tetragonal Na2Zn2CSe (P4mm) / WC (remark: doubtful: it includes the strain energy of another functional's geometry) / heat of formation -0.01 eV atom⁻¹
tetragonal BaHfO2S (P4/mmm) / SevenNet-0 (machine-learned potential) / G_VRH 70.77 GPa / VRH Young's modulus 181.4 GPa / C11 267.9 GPa / C12 128.2 GPa / C13 61.29 GPa / C33 228.8 GPa
hexagonal Co5Cu (P-6m2), +1.5% (0001) biaxial strain / DFT-PBE / average volume per atom 11.2 Å3/atom
monoclinic AlLuTa2O8 (P2) / DFT-PBEsol / calculated minimum vertical band gap 3.777 eV
L12 ScGa3 / SCAN (remark: doubtful) / average v_F 7.338 10⁵ m/s
monoclinic W3MoSe6Te2 (Pm), -1.6% (001) biaxial strain / PBE+D3(BJ) / strain energy per atom 7.350 meV/atom / mean biaxial stress (tension positive) -3.516 GPa
orthorhombic CoAl7 (Cmmm) / DFT-PBEsol (remark: doubtful: the k-mesh, or the interpolation on it, may be too coarse) / D(E) averaged from about 0.2 eV below to about 0.2 eV above E_F 0.380 states/eV per atom
orthorhombic MnFePtNi (Pmmm), +2% (100) biaxial strain / DFT-PBEsol (remark: not the ground state) / average volume per atom 12.3 Å3/atom
Cs2AgSbCl6 double perovskite (Fm-3m), +1% (110) biaxial strain / DFT (LDA) / calculated VBM–CBM gap 0.95 eV
AgBC (P63/mmc) / BLYP (remark: doubtful: it relaxed to a cell whose proportions differ from the given one's by over 8%) / heat of formation 0.24 eV atom⁻¹
trigonal Pb4SSeTe2 (P3m1) / DFT-r2SCAN / average electron effective mass 1.03 mₑ
orthorhombic TaNbWC3 (Imm2) / DFT-PBEsol / D(E) averaged from about 0.2 eV below to about 0.2 eV above E_F 0.389 states/eV per atom / directionally averaged bare plasma frequency 7.057 eV / bulk resistivity × MFP, directional mean 7.582 10⁻¹⁶ Ω m²
tetragonal Cu2AlGaS4 (I-4), -3% (001) biaxial strain / DFT-PBE (remark: doubtful) / ε_∞ (isotropic average) 7.655 / direction-averaged n(0) 2.767
rhombohedral Sc4InAl2N7 (R3m) / DFT-PBE / average electron effective mass 0.48 mₑ
hexagonal HfRuN2 (P-6m2) / PET-OMat-S (machine-learned potential) / lowest zone-center optical phonon frequency (negative if imaginary) -480.8 1/cm
MgBi2SnO6 (Cm), at 5 GPa / DFT-PBE / unit cell dimension a 5.879 angstrom / cell parameter along the b axis 5.724 angstrom / cell length c 8.101 angstrom / volumetric mass density 8.008 g/cm^3 / ⟨d_NN⟩ 2.030 angstrom / shortest Bi–neighbor distance in the first coordination shell 2.153 angstrom
orthorhombic BeBrCl (Ima2), +2% uniaxial deformation along [001] / PBE+D3(BJ) / strain energy per atom 0.220 meV/atom / tension-positive uniaxial stress 0.190 GPa
Pb6SnS7 (R-3), -2% uniaxial strain along [11-20] / DFT-PBEsol / calculated VBM–CBM gap 0.00 eV
monoclinic NbW6 (C2/m), +1% (001) biaxial strain / PET-OMAD-S (machine-learned potential) / average volume per atom 16.1 Å3/atom
Mg2CdZnS4 (P3m1) / DFT-r2SCAN / calculated VBM–CBM gap 2.54 eV
trigonal LiSrVF6 (P-31c) / DFT-r2SCAN / largest atomic spin magnetic moment 1.850 Bohr magnetons
hexagonal YMn3Nb3Ge6 (P6mm) / MACE-MPA-0 (machine-learned potential) / C44 82.55 GPa / Poisson's ratio (Voigt–Reuss–Hill average) 0.254 / polycrystalline P-wave velocity 5.690 km/s / transverse wave speed c_T in a polycrystalline solid 3.270 km/s / Debye temperature Θ_D from the average sound velocity 418.2 K
tetragonal InGa2Sb3 (I-4m2), (100)-plane biaxial strain: +2.4%, cell clamped out of plane / DFT-PBEsol / lowest zone-center optical phonon frequency (negative if imaginary) 42.23 1/cm
tetragonal NaReS4 (I41/amd) / SCAN / average electron effective mass 0.65 mₑ
B2 AuZn (Pm-3m) / PET-OMat-S (machine-learned potential) / bulk elastic modulus 109 GPa [experimental value: bulk modulus 138.4 GPa (single crystal, from measured elastic constants)]
tetragonal MnZnF4 (I41/a) / DFT-PBE (remark: not the ground state; doubtful) / hole eff. mass (directional harmonic avg.) 5.359 mₑ
hexagonal Mg2PBr (P-6m2), [1-100]–[11-20] shear strain: +3% / DFT-PBEsol (remark: doubtful) / hole eff. mass (directional harmonic avg.) 0.706 mₑ
hexagonal VSiC2 (P63mc), at the lattice parameters of ZrSiC2 / DFT-r2SCAN / ⟨d_NN⟩ 2.029 angstrom / average V-site bond length (4 nearest neighbors) 2.078 angstrom
Ag3Cu3Al2 (R-3m), -1.2% biaxial strain in the (0001) plane / DFT-PBEsol / average volume per atom 14.0 Å3/atom
Sr2F3Cl (R3m) / DFT-PBE / average volume per atom 20.7 Å3/atom
hexagonal Nb2RuCo3 (P63/mmc) / DFT-PBEsol / D(E) averaged from about 0.4 eV below to about 0.4 eV above E_F 1.288 states/eV per atom / spin polarization near E_F -3.26 % / largest atomic spin magnetic moment 0.312 Bohr magnetons
trigonal Ta2Nb3MoC6 (P3m1) / DFT-PBEsol / D(E) averaged from about 0.4 eV below to about 0.4 eV above E_F 0.375 states/eV per atom